Calculated properties

V2TaN2 (P63/mmc); DFT (r2SCAN); K0: 226 GPa
magnesium metaphosphate (MgP2O6) (I-42m); DFT (PBE); magnetic moment per atom: 0.00 μB/atom
Lu2BaS4 (Pnma); r2SCANh; magnetic moment per atom: 0.00 μB/atom
Sn2NaAs2 (R-3m); rev-vdW-DF2; crystallographic density Dx: 5.20 g/cm3; energy relative to the most stable decomposition products: -30 meV per atom; N(EF): 0.34 per eV per atom
Fe4YGe2 (P42/mnm); DFT (r2SCAN); largest local moment: 2.70 Bohr magnetons; saturation magnetization: 1.09 T; magnitude of the spin polarisation of the Fermi-level density of states: 31 %; min(E_non-FM) − EFM: 53 meV per magnetic atom; vs measured: Fe4YGe2 (Pnnm): ordered moment 0.63 μB (polycrystal, for Fe, 1.5 K, neutron powder diffraction)
CsLiF2 (I-42d); hybrid DFT (HSE06); calculated direct gap Eg^dir: 8.74 eV
PtLaGe (P-6m2); DFT (r2SCAN); atomic volume: 23.0 Å³ per atom
BaZnAl (P-6m2); DFT (r2SCAN); largest local moment: 0.05 Bohr magnetons; saturation magnetization: 0.02 T; magnitude of the spin polarisation of the Fermi-level density of states: 37 %; min(E_non-FM) − EFM: 3 meV per magnetic atom
α-CsPbI3 (Pm-3m); r2SCAN+rVV10; magnetic moment per atom: 0.00 μB/atom
HfOs (Pm-3m), no spin; DFT (PBE); atomic volume: 17.3 Å³ per atom; vs measured: HfOs (Pm-3m): volume 16.99 Å³/atom (diffraction)
Fe2BaKO6 (P4/mmm); DFT (r2SCAN); min(E_non-FM) − EFM: 77 meV per magnetic atom
Al5CrO12H6 (P21/m); r2SCAN+U; shear elastic modulus: 117 GPa; elastic modulus: 279 GPa
TcWNa2O6 (P21/c); DFT (r2SCAN); crystallographic density Dx: 6.24 g/cm3; energy relative to the most stable decomposition products: 33 meV per atom; E_coh: 5.45 eV atom⁻¹; N(EF): 0.10 per eV per atom
FeAuSe2 (Pna21); DFT (r2SCAN); magnetic moment per atom: 0.00 μB/atom
CrRbF3 (P4/mbm); r2SCAN+U; largest local moment: 3.10 Bohr magnetons; saturation magnetization: 0.00 T; min(E_non-FM) − EFM: -4 meV per magnetic atom
Cs5KS2 (I4/mcm); DFT (PBE); formation energy: -0.73 eV atom⁻¹
CsMn2Sb2 (I4/mmm); DFT (PBEsol); atomic volume: 27.2 Å³ per atom
Pd2YGe2 (I4/mmm), (101) surface; DFT (r2SCAN); γ_surf: 1.34 J m⁻²
NbScRa2O6 (Cmm2); DFT (r2SCAN); formation energy: -3.30 eV atom⁻¹
Th2Cr3O13 (R32); r2SCAN+U; formation energy: -2.38 eV atom⁻¹
HfTl2S3 (C2/m); DFT (r2SCAN); formation energy: -1.13 eV atom⁻¹
Ti2Cu5I13 (P1); hybrid DFT (HSE06); calculated band gap: 0.93 eV
TiScMnO4 (C2/c); r2SCAN+U; largest local moment: 4.07 Bohr magnetons; saturation magnetization: 0.00 T; min(E_non-FM) − EFM: -18 meV per magnetic atom
WTa2K2O9 (P4mm); DFT (r2SCAN); atomic volume: 13.2 Å³ per atom
Cd3LiRbS4 (Cm); DFT (r2SCAN); atomic volume: 24.8 Å³ per atom
VTiF6 (P312); hybrid DFT (HSE06); calculated direct gap Eg^dir: 1.78 eV; crystallographic density Dx: 3.49 g/cm3
TiCu2Br6 (C2/m); DFT (r2SCAN); formation energy: -0.90 eV atom⁻¹
RbBiTi2O6 (R3m), compare: mixture; PBEsol against the same mixture; PBEsol decomposition energy ΔE_decomp (compound minus competing-phase mixture): 58 meV per atom
WZnMg2O6 (R3); DFT (r2SCAN); atomic volume: 10.5 Å³ per atom
Mn2La3N5 (Immm); r2SCAN linear response; magnon band width W_mag (linear-response method): 125 meV; θCW (linear response): -1052 K; spin-wave speed c from linear-response exchange parameters: 50.3 km/s
cubic double perovskite IrNiSr2O6; DFT (r2SCAN); largest local moment: 1.71 Bohr magnetons; saturation magnetization: 0.00 T; min(E_non-FM) − EFM: -1 meV per magnetic atom
AgRa2O3 (P-1); DFT (r2SCAN); atomic volume: 20.2 Å³ per atom